Computed values

| Formula | Symmetry | Case | Functional | Result | experiment |
|---|---|---|---|---|---|
| GaAl31Sb38 | R3 | - | r2SCAN+rVV10 | ρ_calc 4.41 g/cc; energy relative to the most stable decomposition products 35 meV atom⁻¹; cohesive energy (E_coh) 3.40 eV per atom | - |
| monoclinic Cs6Cu12ScTi2Mo2ReTe8Se12S4 | No. 6 | - | r2SCAN | modulus of elasticity in shear 7 GPa; Young's modulus E 20 GPa | - |
| cubic Hf3Zn3N | No. 227 | (100)-oriented surface | r2SCAN+rVV10 | specific surface energy 2.35 J/m^2 | - |
| rhombohedral carborundum | No. 166 | (10-11)-oriented surface | r2SCAN | specific surface energy 3.16 J/m^2 | SiC (phase not stated): mean surface energy 2.8 J/m² (ceramic) |
| orthorhombic RbLiO | No. 64 | - | r2SCAN+rVV10 | bulk modulus 38 GPa | - |
| Co2TaAl | P63/mmc | - | r2SCAN | highest magnetic moment on any atom 1.20 μB; magnetisation μ_0M 0.00 T; unsigned degree of spin polarisation at E_F 0.00 %; energetic preference for ferromagnetism over the lowest-lying alternative ordering -64 meV per magnetic atom | Co2TaAl (L2_1, Fm-3m): saturation moment per atom 0.375 μB; Co2TaAl (Fm-3m): ordered moment 0.75 μB (for Co) |
| MgFeSi2N4 | P21 | - | r2SCAN | bulk modulus 195 GPa | - |
| orthorhombic Mg3BeAl4Si4C9 | No. 63 | - | LDA | E_form -0.13 eV per atom | - |
| Pt2Ge | I4/mmm | (103) surface | r2SCAN | specific surface energy 1.18 J/m^2 | - |
| tetragonal NaAlSi2C3 | No. 131 | - | r2SCAN | net magnetization 0.00 μ_B/atom | - |
| CdI2-type hafnium(IV) sulfide | - | spin-unpolarized | r2SCAN+rVV10 | ρ_calc 6.02 g/cc; cohesive energy (E_coh) 6.10 eV per atom | HfS2 (P-3m1): density 6.03 g/cm³ |
| monoclinic MgMn3Au2Te12 | No. 4 | - | r2SCAN | E_form -0.29 eV per atom | - |